DFT results

Calculations on 8H-ZnS (P63mc) with r²SCAN yield a cell volume per atom of 19.6 A^3/atom. Experiment gives it a volume of 19.71 Å³/atom (8-layer polytype, diffraction).
Calculations on Mg1 Ni2 O3 (Immm) with r2SCAN+rVV10 yield a cell volume per atom of 9.0 A^3/atom.
With r²SCAN, we obtain for Co3 Fe3 Si2 (R3m) a cell volume per atom of 10.8 A^3/atom.
With r²SCAN, we obtain for Ba4 I3 Te2 (P-3m1) a cell volume per atom of 46.9 A^3/atom.
With r²SCAN, we obtain for Sc3TiN4 (Cmmm) a cell volume per atom of 10.8 A^3/atom.
With r²SCAN, we obtain for Be3 Te4 Zn1 (P-43m) a cell volume per atom of 24.1 A^3/atom.
Calculations on Cu6InGe (P-6m2) with r2SCAN+rVV10 yield a cell volume per atom of 13.0 A^3/atom.
With r²SCAN, we obtain for Ti4N (P2/m) a cell volume per atom of 14.5 A^3/atom.